Fe2P2O7 (space group C2/m); DFT (r2SCAN); cell volume per atom: 10.9 Å³/atom [experiment: Fe2P2O7 (P21/c): volume = 10.37 Å³/atom (296 K, diffraction)]
Ni2LaGe (space group No. 63), +1.6% biaxial strain in the (001) plane, other dimensions held; DFT (r2SCAN); electronic density of states near the Fermi level (within about 0.2 eV): 0.716 states/eV per atom; strain energy: 6.552 meV/atom; mean biaxial stress (tension positive): 3.582 GPa
La2P (space group I4/mmm), -1.5% biaxial strain in the (001) plane; DFT (r2SCAN); cell volume per atom: 26.8 Å³/atom
ordered In0.25Al0.75P (space group No. 38), +2% biaxial strain in the (100) plane, other dimensions held; evGW0@PBEsol; calculated Eg (direct): 2.097 eV